{"compound": "half-Heusler zirconium nickel tin", "space_group": "F-43m, No. 216", "system": "temperature: 300, doping: 20", "method": "r2SCAN meta-GGA", "n-type Fermi surface complexity factor N_v*K* at 10²⁰ cm⁻³ and 300 K": 4.6, "thermoelectric power factor (PF) anisotropy ratio, best/worst axis, with electron doping optimized for the best axis (T = 300 K)": 1.0, "Fermi surface complexity factor at 300 K for a hole concentration of 10²⁰ cm⁻³": 4.9, "peak σS² along the most favourable axis relative to σS² along the least favourable axis at equal p-type doping (300 K)": 1.0}
{"compound": "CaScTiO4F", "space_group": "Pnma, No. 62", "method": "HSE06 hybrid DFT", "magnetic moment [Bohr magnetons per atom]": 0.00}
{"compound": "ScZr2C2N", "space_group": "P-3m1, No. 164", "method": "r2SCAN meta-GGA", "formation energy from the elements [eV per atom]": -1.25}
{"compound": "Li2HgAl2S5", "space_group": "C2", "system": "(201) surface", "method": "r2SCAN meta-GGA", "γ_surf [J/m²]": 0.59}
{"compound": "SrAgCuSiTe4", "space_group": "I-4, No. 82", "method": "HSE06+D3", "cell volume per atom [Å3/atom]": 27.6}
{"compound": "Y6Ge17", "space_group": "P-62m, No. 189", "method": "r2SCAN meta-GGA", "formation energy from the elements [eV per atom]": -0.44}
{"compound": "BeGeN2", "space_group": "Pmc21, No. 26", "system": "carriers: holes", "method": "HSE06 hybrid DFT", "minimum effective mass of holes over all directions at the HSE06 level [m_0]": 0.52, "HSE06-calculated hole mass m_h along the highest-mass direction [m_0]": 1.85, "assured hole density-of-states effective mass (HSE06) [m_0]": 1.19, "N_v*K* for holes (HSE06)": 1.3, "assured HSE06 complexity factor for holes": 1.3, "smallest HSE06-calculated vertical energy distance from the hole band to the next band near the VB edge [eV]": 0.07}
{"compound": "Ba3La13Bi12", "space_group": "R3, No. 146", "method": "r²SCAN+rVV10", "formation energy from the elements [eV per atom]": -1.12}
{"compound": "RbLaO2(0001) slab", "space_group": "P63/mmc, No. 194", "method": "r²SCAN+rVV10", "VBM depth below vacuum (semi-local functional) [eV]": 1.74, "semi-local DFT electron affinity (EA) [eV]": -2.21}
{"compound": "perovskite YGaO3(012) slab", "method": "r2SCAN meta-GGA", "γ_surf [J/m²]": 1.54}
{"compound": "silicon carbide", "space_group": "P42/mnm, No. 136", "method": "the study of doping limits (r²SCAN, against HSE06's band edges)", "p-type pinning energy relative to the VBM [eV]": -0.71, "n-type Fermi-level pinning position below the conduction band edge [eV]": -1.12, "higher of the two doping limits, each measured into the gap from its band edge [eV]": -0.71}
{"compound": "La3Si4", "space_group": "Immm, No. 71", "system": "elements: metals", "method": "r2SCAN meta-GGA", "lowest E_f (antisite pair) [eV]": 3.89}
{"compound": "Ba2SrLaRu2Nb2O12", "space_group": "P42/nnm, No. 134", "method": "r2SCAN meta-GGA", "K_0 [GPa]": 182}
{"compound": "Sc23MoTeSe23S24", "space_group": "P1, No. 1", "method": "r2SCAN meta-GGA", "remark": "the magnetic order is undecided", "magnetic moment [Bohr magnetons per atom]": 0.04}
{"compound": "Cs8Hf2Zr2Ti11GeO35Te", "space_group": "P1, No. 1", "method": "HSE06 hybrid DFT", "theoretical bandgap [eV]": 3.41}
{"compound": "NaLiZn2As2", "space_group": "I-42d, No. 122", "method": "r2SCAN meta-GGA", "formation energy from the elements [eV per atom]": -0.50}
{"compound": "LaNbO4", "space_group": "Pbcn", "measured": "LaNbO4 (C2/c): volume = 13.85 Å³/atom (diffraction)", "method": "r²SCAN+rVV10", "cell volume per atom [Å3/atom]": 14.4}
{"compound": "SrTi3O7", "space_group": "Cm, No. 8", "method": "HSE06 hybrid DFT", "theoretical bandgap [eV]": 3.74}
{"compound": "Hg4Hf5N4", "space_group": "P-6m2", "method": "r2SCAN meta-GGA", "cell volume per atom [Å3/atom]": 16.2}
{"compound": "Hf27CuC26", "space_group": "Fm-3m, No. 225", "system": "spin-paired calculation", "method": "r2SCAN meta-GGA", "density [g/cm³]": 12.61, "energy of cohesion [eV per atom]": 7.94, "density of states at the Fermi energy [per eV per atom]": 0.147}
{"compound": "BiTh2O2", "space_group": "I4/mmm", "system": "(112) surface", "method": "r2SCAN meta-GGA", "γ_surf [J/m²]": 1.02}
{"compound": "Ba2CeOsO6", "space_group": "Fm-3m, No. 225", "method": "r2SCAN meta-GGA", "density [g/cm³]": 7.69, "decomposition energy (negative if stable) [meV/atom]": -2, "energy of cohesion [eV per atom]": 6.05}
{"compound": "barium metatantalate", "space_group": "Pmma, No. 51", "method": "r2SCAN meta-GGA", "ion-clamped dielectric constant": 4.63, "lowest optical phonon frequency ω_opt(Γ) [cm-1]": -45, "maximum phonon frequency ω_max at Γ (with NAC) [cm-1]": 922}
{"compound": "LaNi4Rh", "space_group": "Cmmm, No. 65", "method": "r2SCAN meta-GGA", "theoretical bandgap [eV]": 0.00}